Crystal & Symmetry & System & Method & Remark & Result & expt. \\
\hline
alpha-quartz silica & P3$_{2}$21 & +2% biaxial strain in the (0001) plane & PBEsol+D3(BJ)-ATM & - & frequency of the lowest Γ-point optical mode (negative values denote imaginary frequencies) 118.0 cm^-1; relative permittivity ε$_{r}$ (electronic contribution, averaged over directions) 2.495; mean long-wavelength refractive index 1.580; optical birefringence (extraordinary minus ordinary) 0.004 & unstrained SiO2 (quartz, P3121): refractive index = 1.55 (rounded), size of the birefringence = 0.009 (amethyst quartz); unstrained SiO2 (α-quartz, P3121): electronic permittivity = 2.4 \\
1T-tin diselenide & - & - & rev-vdW-DF2 & - & bulk elastic modulus 32 GPa & - \\
Ca3SiSe & Imma & -3% biaxial strain in the (001) plane & r2SCAN & - & electron effective mass m* 0.60 mₑ & - \\
tetragonal silver antimony telluride (AgSbTe$_{2}$) & P4$_{2}$/mmc & - & PBE & - & cell volume per atom 28.5 Å³/atom & AgSbTe2 (P4/mmm): volume = 27.91 Å³/atom (293 K, diffraction) \\
GeBiSbTe₄ & - & 2D sheet, both in-plane lattice constants changed by +4.8% & r2SCAN+rVV10 & doubtful & E$_{vac}$ − E$_{VBM}$ 5.70 eV & - \\
trigonal In$_{3}$NPAs & P3m1 & -1.5% uniaxial strain along [0001] & PBE+D3(BJ) & - & theoretical band gap 0.00 eV & - \\
monoclinic ordered PbGe$_{0.5}$Si$_{0.5}$O$_{4}$ & C2/m & - & LDA & - & theoretical density 8.100 g/cm3; average nearest-neighbor distance 1.865 Å; lattice constant a 9.205 Å; lattice parameter b 6.143 Å; unit-cell edge length c 4.664 Å; interaxial angle β in the conventional cell 91.15 ° & - \\
AgTlSe2 & I-42d & - & PET-OMat-S (machine-learned potential) & without LO-TO splitting & highest optical phonon frequency at Γ 162 cm^-1 & - \\
trigonal NiCuSn$_{2}$ & P3m1 & - & MACE-MPA-0 (machine-learned potential) & - & bulk elastic modulus 86 GPa & - \\
IrCo7 & P-6m2 & +3% biaxial strain in the (0001) plane & PET-OMat-S (machine-learned potential) & - & cell volume per atom 12.0 Å³/atom & - \\
tetragonal Sr$_{2}$HfMnO$_{6}$ & P4/mmm & +4.5% uniaxial strain along [100] & PBE & not the ground state & highest spin magnetic moment among all atomic sites 2.791 Bohr magnetons & - \\
orthorhombic ordered W$_{0.25}$Mo$_{0.75}$N & Fmm2 & - & SCAN & - & D(E) averaged from about 0.4 eV below to about 0.4 eV above E$_{F}$ 0.421 states/eV per atom & - \\
monoclinic Sc$_{4}$AlGaN$_{6}$ & C2 & - & PBE & - & directionally averaged hole effective mass (harmonic mean) 0.473 mₑ; Hill-averaged shear modulus G$_{H}$ 127.4 GPa; Young's modulus (Voigt–Reuss–Hill average) 316.2 GPa & - \\
HfSn3Se8 & I-42m & - & MACE-MPA-0 (machine-learned potential) & - & E$_{form}$ -0.42 eV/atom & - \\
orthorhombic Ru$_{5}$NiGe$_{3}$Si$_{3}$ & Imm2 & - & SevenNet-l3i5 (machine-learned potential) & - & bulk elastic modulus 242 GPa & - \\
tetragonal TaMoC$_{2}$ & P4/mmm & on the lattice of TaNbC2 & PBEsol & - & bulk elastic modulus 298 GPa & - \\
tetragonal Ba$_{4}$Bi$_{2}$O & I4/mmm & - & PET-OMat-S+D3(BJ) (machine-learned potential) & - & bulk elastic modulus 34 GPa & - \\
trigonal copper indium sulfide (CuInS$_{2}$) & P3m1 & - & LDA & - & cell volume per atom 20.4 Å³/atom & CuInS2 (I-42d): volume = 21.20 Å³/atom (diffraction) \\
RuNiAl2 & P4/mmm & - & SevenNet-l3i5 (machine-learned potential) & - & E$_{form}$ -0.65 eV/atom & - \\
graphite (C) & P63/mmc & +1% biaxial strain in the (0001) plane & LDA & - & cell volume per atom 8.8 Å³/atom & unstrained C (P63/mmc): volume = 8.82 Å³/atom (diffraction) \\
inverse perovskite Ti$_{3}$AlN & - & +1.5% uniaxial strain along [110] & PBE & without LO-TO splitting & highest optical phonon frequency at Γ 639 cm^-1 & - \\
trigonal Al$_{2}$NP & P3m1 & - & PBE & - & frequency of the lowest Γ-point optical mode (negative values denote imaginary frequencies) 148.8 cm^-1 & - \\
rhombohedral Mo$_{4}$CoNi & R-3m & - & PBE & doubtful & net magnetic moment μ 0.04 μB per atom & - \\
trigonal Ta$_{5}$VC$_{6}$ & P-3m1 & +3% uniaxial strain along [11-20] & PET-OMat-S (machine-learned potential) & - & cell volume per atom 11.0 Å³/atom & - \\